Calculations on 1T-platinum diselenide (P-3m1, #164) with LDA (remark: doubtful: it relaxed to a cell whose proportions differ from the given one's by over 8%; without LO-TO splitting) yield a highest zone-center phonon of 221 cm-1.

With PBE, we obtain for monoclinic Sc$_2$Sb$_2$SeTe$_5$ (Pm, #6) a density of 5.511 g/cm³, a mean distance to the nearest neighbour of 2.883 Å, a lattice constant a of 7.267 Å, a lattice constant b of 4.195 Å, a lattice constant c of 10.66 Å and a β of the conventional cell of 103.0 °.

With PBE+U, we obtain for Eu2CoC4 (Ibam) a largest spin moment on one atom of 6.680 μB.

With r2SCAN, we obtain for C36 Co$_2$Nb (P6$_3$/mmc, #194) (uniaxially strained by +0.8% along [1-100]) a volume of 12.4 Å³/atom. When unstrained Co2Nb (Fd-3m) is measured, the volume is 12.95 Å³/atom (diffraction).

Calculations on rhombohedral MgPbSeTe (R3m, #160) (lattice fixed to that of PbCdSeTe) with PBEsol yield a calculated band gap of 0.47 eV.

Calculations on orthorhombic NbPb$_2$LaO$_6$ (Amm2, #38) ((001)-plane biaxial strain: +1.5%, cell clamped out of plane) with HSE06@PBE yield a calculated band gap of 4.00 eV.

With PBE+U, we obtain for orthorhombic Fe$_3$Ba$_2$LiO$_6$ (Fmmm, #69) a formation energy of -2.06 eV/atom.

Calculations on tetragonal Mg$_2$HgSeTe$_2$ (I-4m2, #119) with PBEsol+D3(BJ) yield a calculated smallest direct gap of 1.006 eV.

With PBE, we obtain for trigonal PtHfSSe$_3$ (P3m1, #156) (remark: doubtful: it includes the strain energy of another functional's geometry) a formation energy of -0.94 eV/atom.

With LDA, we obtain for tetragonal SnInTe$_2$ (P4/mmm, #123) a lowest optical phonon at the zone centre (negative if imaginary) of 34.87 cm⁻¹.

Calculations on orthorhombic AsVO$_4$ (Cmcm, #63) with LDA+U yield a calculated band gap of 1.02 eV.

With SCAN, we obtain for monoclinic W$_2$HfO$_6$ (C2, #5) (remark: doubtful: it includes the strain energy of another functional's geometry) a formation energy of -2.26 eV/atom.

With PBE, we obtain for manganese aluminum boride MAB phase (ferromagnetic) a calculated band gap of 0.00 eV. Measurements on Mn2AlB2 (Cmmm) find a band gap of 0 eV (metallic, no gap).

With GLLB-SC, we obtain for orthorhombic ordered PbS$_{0.5}$Te$_{0.5}$ (Pmm2, #25) ((100) biaxial strain, ε = +3%) an electron effective mass of 0.17 m_e.

With PBEsol, we obtain for trigonal AlGaB$_2$N$_4$ (P3m1, #156) (under an applied pressure of 4 GPa) a density of states within about 0.2 eV of the Fermi level of 0.357 states/eV per atom.

With rVV10, we obtain for HgGa3 (P63/mmc) (remark: doubtful) a density of states within about 0.2 eV of the Fermi level of 0.356 states/eV per atom.

With MACE-MPA-0 (machine-learned potential), we obtain for WO3 (Pm-3m) (-3% uniaxial strain along [110]) a lowest optical phonon at the zone centre (negative if imaginary) of -112.5 cm⁻¹.

With PBE+D3(BJ), we obtain for hexagonal ordered W$_{0.5}$Mo$_{0.5}$Se$_2$ (P-6m2, #187) a static dielectric constant of 14.0.

With GLLB-SC, we obtain for Sc3In2GaN6 (C2/m) a calculated smallest direct gap of 1.733 eV.

Calculations on cubic copper(II) chloride (Fm-3m, #225) with PBE+D3(BJ) yield a density of states within about 0.2 eV of the Fermi level of 1.566 states/eV per atom, a mean Fermi velocity of 1.695 10⁵ m/s and an energy relative to the R-3m structure of 382.4 meV/atom.

Calculations on Ta3W2C5 (Immm) (-1% biaxial strain in the (001) plane) with MACE-MPA-0 (machine-learned potential) yield a volume of 10.8 Å³/atom.

Calculations on tetragonal ordered HgSe$_{0.5}$Te$_{0.5}$ (P-4m2, #115) with Stillinger-Weber (force field) yield an elastic constant C44 of 19.80 GPa, a Poisson's ratio (Hill average) of 0.345, a longitudinal speed of sound in a polycrystal of 2.881 km/s, a transverse speed of sound in a polycrystal of 1.403 km/s and an elastic Debye temperature of 149.6 K.

Calculations on rhombohedral ordered KCl$_{0.5}$Br$_{0.5}$ (R-3m, #166) with PET-OMat-S+D3(BJ) (machine-learned potential) yield a formation energy of -2.11 eV/atom.

With GFN1-xTB (tight binding), we obtain for trigonal AlB$_3$N$_2$As$_2$ (P3m1, #156) a lowest optical phonon at the zone centre (negative if imaginary) of -119.5 cm⁻¹.

Calculations on cubic PdAuTa$_6$ (Pm-3, #200) with PBEsol yield a density of states within about 0.2 eV of the Fermi level of 1.198 states/eV per atom.

With PBE0, we obtain for rhombohedral GaYO$_3$ (R-3, #148) (R-3 configuration, 71% heteroatomic pairs) (remark: doubtful: it includes the strain energy of another functional's geometry) an energy relative to the R32 order with 71% unlike pairs of -49.05 meV/atom.

Calculations on hexagonal NbTi$_9$ (P-6m2, #187) (uniaxially strained by +1.5% along [0001]) with r2SCAN yield a volume of 17.5 Å³/atom.

Calculations on tetragonal NbW$_4$ (I4/mmm, #139) with PBE yield a volume of 16.5 Å³/atom.

With vdW-DF-cx, we obtain for MnCl2 (C2/m) (+2% uniaxial strain along [100]) a largest spin moment on one atom of 4.572 μB, an energy relative to the unstrained cell of 1.321 meV/atom and a uniaxial stress, positive in tension of 1.020 GPa.

Calculations on orthorhombic Al$_4$CuRh (Cmmm, #65) with PBE yield a density of states within about 0.2 eV of the Fermi level of 0.417 states/eV per atom.

With PBE, we obtain for NaLiSb2Se4 (Pmm2) (remark: doubtful: the gap is so narrow that the bands may be inverted) an electron effective mass of 0.06 m_e.

Calculations on trigonal MoWS$_3$Se (P3m1, #156) ((0001) biaxial strain, ε = -1%) with rev-vdW-DF2 yield a calculated smallest direct gap of 1.124 eV.